hybrid DFT (HSE06) run on LiNbMoO6 [P-421m] finished: theoretical lowest direct bandgap = 3.54 eV
hybrid DFT (HSE06) run on CuIn5Se8 [P-4] finished: theoretical lowest direct bandgap = 1.04 eV; vs expt.: CuIn5Se8 (P-42m): band gap 1.32 eV (film)
hybrid DFT (HSE06) run on PbZnF6 [R-3] finished: theoretical lowest direct bandgap = 4.13 eV
hybrid DFT (HSE06) run on Cs2SF6 [P-3m1] finished: theoretical lowest direct bandgap = 5.26 eV
hybrid DFT (HSE06) run on Na2TeO4 [P2/c] finished: theoretical lowest direct bandgap = 3.85 eV
hybrid DFT (HSE06) run on ZnAlSbSe [Cc] finished: theoretical lowest direct bandgap = 1.93 eV, crystal density = 4.65 g/cc, formation energy with respect to competing phases = 46 meV/atom
hybrid DFT (HSE06) run on SnO [Pmn21] finished: theoretical lowest direct bandgap = 2.77 eV; vs expt.: SnO (P4/nmm): smallest direct gap 2.27 eV
r2SCAN+U run on LiNi2CrO4 [Fmmm] finished: theoretical lowest direct bandgap = 3.46 eV
HSE06+D3 run on In3AsSe3 [P3m1] finished: theoretical lowest direct bandgap = 0.98 eV, crystal density = 5.87 g/cc, formation energy with respect to competing phases = 16 meV/atom
hybrid DFT (HSE06) run on Cs2GeF6 [P-3m1] finished: theoretical lowest direct bandgap = 8.69 eV
hybrid DFT (HSE06) run on NaIn2AlF6 [Fm-3m] finished: theoretical lowest direct bandgap = 4.23 eV, crystal density = 4.42 g/cc, formation energy with respect to competing phases = 65 meV/atom
hybrid DFT (HSE06) run on defect chalcopyrite HgAl2Te4 finished: theoretical lowest direct bandgap = 1.96 eV
hybrid DFT (HSE06) run on Cs3ReN3 [C2/m] finished: theoretical lowest direct bandgap = 2.06 eV
DFT (r2SCAN) run on CsBr3 [Pnma] finished: theoretical lowest direct bandgap = 2.54 eV
hybrid DFT (HSE06) run on PtBr2 [Pnnm] finished: theoretical lowest direct bandgap = 2.53 eV
hybrid DFT (HSE06) run on Mg2SnO4 [Cmmm] finished: theoretical lowest direct bandgap = 5.20 eV, crystal density = 4.73 g/cc, formation energy with respect to competing phases = 123 meV/atom; vs expt.: Mg2SnO4 (Fd-3m): density 4.74 g/cm³
hybrid DFT (HSE06) run on HgCd2Br6 [P-31m] finished: theoretical lowest direct bandgap = 3.40 eV
DFT (r2SCAN) run on KFeZnAs2 [I-4m2] finished: theoretical lowest direct bandgap = 0.37 eV
hybrid DFT (HSE06) run on CdSb [Pbca] finished: theoretical lowest direct bandgap = 0.81 eV
hybrid DFT (HSE06) run on YCuZnP2 [P3m1] finished: theoretical lowest direct bandgap = 1.39 eV
hybrid DFT (HSE06) run on MgSnP2 [I-42d] finished: theoretical lowest direct bandgap = 2.10 eV
hybrid DFT (HSE06) run on Cs2ReI6 [Fm-3m] finished: theoretical lowest direct bandgap = 2.05 eV
hybrid DFT (HSE06) run on KNa2PO4 [P-1] finished: theoretical lowest direct bandgap = 6.23 eV
hybrid DFT (HSE06) run on Au2BrF [Cmm2] finished: theoretical lowest direct bandgap = 1.86 eV